DFT results

Experiment gives Ni0.8Mn0.2 (alloy) an ordered moment of 0.98 μB (for Mn, 96 K, in 20 kOe field, neutron diffuse scattering). Within BEEF-vdW, Ni₄Mn (I4/m) is found to have a density of electronic states g(E) within roughly 0.2 eV on either side of the Fermi level of 1.095 states/eV per atom, a spin polarisation of the electronic states near the Fermi level of -56.38 % and a maximum spin magnetic moment on a single atom of 3.229 Bohr magnetons.

PbSc₂ (P4/nmm) (on the lattice of Sc2Sb) was studied in r2SCAN, where its density of electronic states g(E) within roughly 0.2 eV on either side of the Fermi level equals 0.560 states/eV per atom.

Cs₄Au₂PBi (Amm2) was studied in HSEsol, where its cell volume per atom equals 38.3 A^3/atom.

Within PBEsol, CoRh₂ (C2/m) (+1.5% uniaxial strain along [010]) is found to have a unit-cell parameter a of 9.538 Å, a b lattice parameter of 2.691 Å, a unit-cell parameter c of 6.162 Å, a ρ_calc of 11.48 g/cc, a nearest-neighbor distance averaged over all atoms of 2.552 Å and a shortest Rh–neighbor distance in the first coordination shell of 2.541 Å.

In experiments on USb (Fm-3m), the volume is 29.85 Å³/atom (diffraction). USb (P6₃/mmc) (started as wurtzite) was studied in PET-OMat-S (machine-learned potential), where its cell volume per atom equals 38.7 A^3/atom.

C₁₄H₈S₂ (P2₁/c) (at 2 GPa) was studied in DD-RSH-CAM, where its calculated E_g (direct) equals 3.991 eV.

GaWI₆ (F4̄3m) was studied in HSE06, where its ΔE_f equals -0.11 eV atom⁻¹.

Within rVV10, VZrHfTe₆ (R3) is found to have a net spin moment of 0.18 μB per atom.

SnTaHfTe₆ (P3m1) (+3% uniaxial strain along [11-20], other dimensions held) was studied in r2SCAN+D3(BJ), where its calculated band gap equals 0.00 eV.

Within SCAN, Sc₂PBi (P6₃/mmc) is found to have a ΔE_f of -1.23 eV atom⁻¹.

Within PBEsol+DMFT, Ga₄Ni₅Mn (P4/mmm) is found to have a largest persistent d-electron local moment in the paramagnet of 3.617 Bohr magnetons and a maximum equal-time d-shell moment of 3.755 Bohr magnetons.

HfLaPO₆ (P312) (on the lattice of LaHfSbO6) was studied in PBEsol, where its electron band mass equals 0.57 m₀.